crystal & space group & case & method & remark & result & experimental value \\
\hline
LaSbO$_4$ & I4$_1$/a & - & r2SCAN & - & polycrystalline shear modulus in the Voigt-Reuss-Hill approximation 39.17 GPa; VRH-averaged elastic modulus E 106.1 GPa; C11 201.9 GPa; C12 117.7 GPa; C13 75.38 GPa & - \\
Ta$_2$CoAl$_3$ & R-3m & - & PBEsol & - & C33 351.2 GPa; C44 123.1 GPa; Hill-averaged Poisson ratio 0.235; polycrystalline longitudinal sound velocity 5.961 km/s; transverse wave speed c$_T$ in a polycrystalline solid 3.508 km/s; θ$_D$^el 475.9 K & - \\
AgZn2InS4 & I-42m & - & PET-MAD-S 1.6 (machine-learned potential) & - & C44 30.36 GPa; Hill-averaged Poisson ratio 0.352; polycrystalline longitudinal sound velocity 4.532 km/s; transverse wave speed c$_T$ in a polycrystalline solid 2.164 km/s; θ$_D$^el 258.9 K & - \\
ordered Hf$_{0.5}$Ti$_{0.5}$SiO$_4$ & I-4m2 & - & evGW0@r²SCAN & - & calculated electronic band gap 5.2 eV & - \\
HfTiCN & R3m & keeping the VTiCN lattice & HSE06 & - & density of states within about 0.2 eV of the Fermi energy 0.188 states/eV per atom; average Fermi velocity 9.744 10⁵ m/s & - \\
CaNbNO2 & P4mm & - & HSE06 & - & calculated electronic band gap 3.3 eV & CaNbNO2 (alloy, Pnma): band gap = 2.16 eV (diffuse reflectance) \\
Pb$_2$Ag$_2$SeTeF$_2$ & P4mm & - & PBEsol & - & C33 68.61 GPa; C44 27.05 GPa; Hill-averaged Poisson ratio 0.336; polycrystalline longitudinal sound velocity 3.252 km/s; transverse wave speed c$_T$ in a polycrystalline solid 1.616 km/s; θ$_D$^el 196.8 K & - \\
InAu$_2$Sb & R-3m & - & HSEsol & - & atomic volume 22 Å^3/atom & - \\
cristobalite-type PNO & I2$_1$2$_1$2$_1$ & under uniaxial strain of +0.8% in the [100] direction & LMBJ & - & calculated electronic band gap 7.2 eV & - \\
TlNaCdO$_2$ & C2/m & - & HSE06 & - & lowest optical-branch frequency at the BZ center (negative for an imaginary mode) 27.80 cm^-1 & - \\
Sr2MgSe3 & Immm & - & PBEsol & - & atomic volume 27 Å^3/atom & - \\
Ba$_5$OSe$_4$ & Immm & - & SCAN+rVV10 & - & harmonic mean of the directional hole effective masses 0.591 mₑ & - \\
Ta$_5$Cu & Cmmm & - & PET-MAD-S 1.6 (machine-learned potential) & without LO-TO splitting & top zone-centre optical mode 171 cm^-1 & - \\
ordered Sc$_{0.25}$In$_{0.5}$Ga$_{0.25}$N & C2/m & - & r2SCAN & without LO-TO splitting & top zone-centre optical mode 619 cm^-1 & - \\
TiPd$_4$ & I4/m & - & r2SCAN & - & phonon resistivity ρ$_{ph}$ perpendicular to c at room temperature 78.37 uOhm cm; phonon-limited resistivity along the c axis at room temperature 72.34 uOhm cm; electron-phonon mass enhancement parameter λ 0.500; electron mean free path (EMFP) at room temperature 2.496 nm & - \\
LaGaSi & C2/m & - & r2SCAN & - & atomic volume 22 Å^3/atom & - \\